Calculated properties

Measurements on BaSeO4 (Pnma) at ambient pressure find a volume of 15.65 Å³/atom (diffraction). According to PET-OMat-S (machine-learned potential), BaSeO₄ in F4̄3m (under 10 GPa pressure) has a volume per atom of 16.3 Å³/atom.